NiTiGe in P-62m, hexagonal, at 5 GPa by DFT (PBEsol) → density of states within about 0.2 eV of the Fermi level 0.652 states/eV per atom
Ir6CrTi in P-6m2, hexagonal by OFR2 → volume 13.8 Å³ per atom
Cd2TeSO8 in P-4m2, tetragonal, at 1 GPa by DFT (PBEsol) (remark: doubtful: the cell may not be fully relaxed) → lattice constant a 6.115 Å, lattice constant c 8.555 Å, density 2.660 g/cm³, mean distance to the nearest neighbour 1.716 Å, shortest distance from Cd to its first shell of neighbours 2.098 Å, longest distance from Cd to its first shell of neighbours 2.112 Å
Hg3PbS2Se2 in Fmm2, orthorhombic by HSE06 hybrid DFT → calculated smallest direct gap 1.914 eV, hole mass (harmonic mean over directions) 1.104 m_e
CuPt4Co3 in P4/mmm, tetragonal by EAM (force field) → bulk modulus 225 GPa
C18H16N2S4 in P-1 by HSE06+D3 → volume 11.4 Å³ per atom
AlInCu2S2Se2 in P1, triclinic, at 3 GPa by HSE06 hybrid DFT → electron effective mass 0.18 electron masses
V2PtSe6 in C2/m, monoclinic, spins alternating (010) planes by r2SCAN+D3(BJ) → density of states within about 0.4 eV of the Fermi level 0.549 states/eV per atom, largest spin moment on one atom 1.337 μB, energy relative to the ferromagnetic start 123.0 meV per V atom
orthorhombic inverse perovskite Ca3SiO in Pnma, orthorhombic by PET-OMat-S (machine-learned potential) → volume 21.2 Å³ per atom; vs experiment: volume 20.98 Å³/atom (diffraction)
V5Ir in Cmmm, at 8 GPa by rSCAN → reflectance at 589 nm 63.14 %, refractive index at 589 nm 3.462, extinction coefficient at 589 nm 4.202, refractive index at 193 nm 1.060, extinction coefficient at 193 nm 2.627
SnGe3Si10 in R3m, rhombohedral, -1% biaxial strain in the (0001) plane by PET-OMat-S (machine-learned potential) → volume 21.6 Å³ per atom
WNb2S2Se4 in P3m1, trigonal by HSE06+D3(BJ) → calculated band gap 0.00 eV
BiAu in P6_3/mmc, hexagonal by r2SCAN meta-GGA → formation energy -0.01 eV per atom
W3Se3S2Te in Cm, monoclinic by HSE06+D3 → shortest distance from Se to its first shell of neighbours 2.512 Å, longest distance from Se to its first shell of neighbours 2.527 Å
Cs2GeCl3Br in I4mm, tetragonal, on the lattice of Cs2SnCl3Br by evGW0@r2SCAN → calculated smallest direct gap 3.598 eV
Sn2Ta in P6_422, hexagonal by HSE06 hybrid DFT → formation energy 0.06 eV per atom
wolframite-type zinc tungsten oxide, +2% uniaxial strain along [001], other dimensions held by HSEsol → calculated band gap 4.38 eV
VNi2Al in Fm-3m by DFT (PBEsol) → bulk modulus 199 GPa
HfAc2N2O2 in I4/mmm, tetragonal by revTPSS → formation energy -2.40 eV per atom
AgNi4La in F-43m, cubic by SCAN → density of states within about 0.2 eV of the Fermi level 1.044 states/eV per atom
LiSrTeF in P4/nmm, tetragonal by PET-MAD-S 1.6+D3(BJ) (machine-learned potential) (remark: without LO-TO splitting) → highest zone-center phonon 402 cm⁻¹
ordered As2Te1.5S1.5 in Cm, monoclinic, -1.2% biaxial strain in the (001) plane by r2SCAN+D3(BJ) → volume 24.9 Å³ per atom
Fe2MgO3 in C2/m, monoclinic by r2SCAN meta-GGA → density 5.322 g/cm³, mean distance to the nearest neighbour 2.067 Å, lattice constant a 5.248 Å, lattice constant b 8.938 Å, lattice constant c 5.136 Å, β of the conventional cell 107.6 °
Al3IrTa2 in P6_3/mmc, hexagonal, at 16 GPa by HSE12s → density of states within about 0.4 eV of the Fermi level 0.387 states/eV per atom